Compound	Space group	System	Method	Magnetization M [Bohr magnetons per atom]	measured
LaSVO$_6$	C2/c, no. 15	-	PBE+U	0.22	-
MnMoO4	Cmmm	+1% biaxial strain in the (010) plane	LDA	0.37	-
L10 CoPt	-	-	WC	1.10	net moment 1.2 μB/atom
rubidium vanadium fluoride Rb$_2$VF$_5$	Cmcm, no. 63	-	r2SCAN	0.25	-